DFT-LDA predicts that NiCoSi4 (P4/mmm) (+2% (001) biaxial strain) has a density of states within about 0.2 eV of the Fermi level of 0.178 states/eV per atom.

DFT (PBEsol) predicts that B5AlN6 (P3m1) has a density of 3.461 g/cm³, a mean distance to the nearest neighbour of 1.575 Å, a lattice constant a of 2.637 Å, a lattice constant c of 13.15 Å and a mean distance from the B site to its 4 nearest neighbours of 1.598 Å.

MACE-MPA-0 (machine-learned potential) predicts that MgZn2Te3 (P3m1) has a shear modulus (Hill average) of 17.09 GPa, a Young's modulus (Hill average) of 45.17 GPa, an elastic constant C11 of 69.12 GPa, an elastic constant C12 of 30.08 GPa, an elastic constant C13 of 25.72 GPa and an elastic constant C33 of 77.97 GPa.

SevenNet-l3i5 (machine-learned potential) predicts that GaLiO2 (Cmmm) has a volume of 11.6 Å³/atom. When GaLiO2 (Pna21) is measured, the volume is 10.75 Å³/atom (diffraction).

PBE+D3(BJ) predicts that SnSSe (P2/m) (+3% [001] uniaxial strain, lateral dimensions fixed) (remark: doubtful) has a mean electronic relative permittivity of 10.21 and a long-wavelength refractive index (mean over directions) of 3.196.

WC gives rock-salt PbSe (Fm-3m) (-3% uniaxial strain along [111], other dimensions held) a computed band gap of 0.00 eV. In the lab, unstrained PbSe (cubic, Fm-3m) shows a band gap of 0.27 eV (300 K).

DFT (PBEsol) gives PdNiSn2 (Pmn21) a lattice constant a of 3.860 Å, a lattice constant b of 6.033 Å, a lattice constant c of 6.080 Å, a density of 9.442 g/cm³ and a mean distance to the nearest neighbour of 2.587 Å.

MACE-MPA-0 (machine-learned potential) gives TiHfSrPbO6 (F-43m) a volume of 13.3 Å³/atom.

DFT (PBEsol) predicts that a 2D sheet of MgGeI4 has a lowest optical phonon at the zone centre (negative if imaginary) of 49.70 cm⁻¹.

EAM (force field) predicts that D022 TiAl3 (I4/mmm) (-0.8% uniaxial strain along [110]) (remark: doubtful: it relaxed to a cell whose proportions differ from the given one's by over 8%) has a volume of 17.0 Å³/atom.

AM05 gives Sn2W (P6_222) a formation energy of 0.42 eV/atom.

r2SCAN meta-GGA predicts that Pb7S6Se (C2/m) (-1% [001] uniaxial strain) has an electron effective mass of 0.17 m_e.

PET-OMat-S (machine-learned potential) predicts that ordered Hf0.5Ti0.5O2 (Pc) (-1.6% (001) biaxial strain) has a volume of 10.8 Å³/atom.

PET-OMat-S (machine-learned potential) predicts that ordered Co3As0.5P0.5 (C2) (-1.5% (010) biaxial strain) has a volume of 11.2 Å³/atom.

DFT (PBE) gives HfSiO4 (Cmmm) (+1.5% [001] uniaxial strain) a lowest optical phonon at the zone centre (negative if imaginary) of 152.2 cm⁻¹.

PBE+D3(BJ) gives ordered Mg0.5Hg0.5Se5 (C2/m) a density of states within about 0.4 eV of the Fermi level of 0.401 states/eV per atom.

DFT (PBEsol) predicts that ordered SnHf0.5Ti0.5O3 (P4/mmm) has a volume of 12.8 Å³/atom.

MACE-MPA-0 (machine-learned potential) predicts that CrMo2Sc (P2/m) (-1% (100) biaxial strain) has a volume of 15.5 Å³/atom.

r2SCAN meta-GGA predicts that LaAu (Cmcm) (+0.5% biaxial strain in the (001) plane) has a lowest optical phonon at the zone centre (negative if imaginary) of 59.34 cm⁻¹.

DFT (PBEsol) predicts that PbSiGe2 (P-4m2) (-0.5% (001) biaxial strain) has a density of states within about 0.2 eV of the Fermi level of 0.094 states/eV per atom, an energy relative to the unstrained cell of 0.408 meV/atom and a mean in-plane stress, positive in tension of -0.468 GPa.

PBE+D3(BJ) predicts that ordered WS0.5Se1.5 (P-6m2) (P-6m2 ordering, 15% unlike pairs) has a computed smallest direct gap of 0.767 eV.

SevenNet-l3i5 (machine-learned potential) predicts that α-TiO (C2/m) (biaxially strained by +2% in the (001) plane, cell otherwise fixed) has an energy relative to the unstrained cell of 9.101 meV/atom and a mean in-plane stress, positive in tension of 6.610 GPa.

DFT (PBE) predicts that CsCl-type LiHg (Pm-3m) has a lattice constant a of 3.337 Å, a density of 9.276 g/cm³ and a mean distance to the nearest neighbour of 2.890 Å. In experiments on it, a = 3.287 Å (CsCl type).

DFT (PBE) gives Zr2Rh2BiSb (R3m) a volume of 21.7 Å³/atom.

rev-vdW-DF2 gives H (I4/mmm) (-2.4% [001] uniaxial strain) an energy relative to the unstrained cell of 0.179 meV/atom and a uniaxial stress, positive in tension of -0.028 GPa.

DFT (PBEsol) gives VF2 (P4_2/mnm) (+0.5% (001) biaxial strain) a largest spin moment on one atom of 2.688 μB, an energy relative to the unstrained cell of 0.097 meV/atom and a mean in-plane stress, positive in tension of 0.723 GPa.

GFN1-xTB (tight binding) gives Ga2InAs3 (I-4m2) (+2.4% (001) biaxial strain) a volume of 25.0 Å³/atom.

HSE06@PBE predicts that PtTlCsCl3Br3 (R3m) has a computed smallest direct gap of 2.749 eV.

DFT (PBE) gives Mo an elastic constant C44 of 102.4 GPa, a Poisson's ratio (Hill average) of 0.300, a longitudinal speed of sound in a polycrystal of 6.428 km/s, a transverse speed of sound in a polycrystal of 3.436 km/s and an elastic Debye temperature of 455.8 K. When it is measured, the C44 is 110 GPa (single crystal, 293 K, ultrasonic), the Poisson's ratio is 0.31 (bcc, 298 K), the longitudinal speed of sound is 6.29 km/s (293 K), the transverse speed of sound is 3505 m/s (293 K) and the Debye temperature is 460 K (calorimetric, natural isotopic composition).

DFT-LDA gives ordered W0.5Mo0.5Te2 (P-6m2) (remark: without LO-TO splitting) a highest zone-center phonon of 295 cm-1.

TPSS predicts that Bi3LaO8 (Cm) (remark: doubtful: it includes the strain energy of another functional's geometry) has a formation energy of -1.50 eV/atom.

r2SCAN meta-GGA predicts that Mn3CdTe4 (P-3m1) has a magnetic moment of 0.62 μB/atom.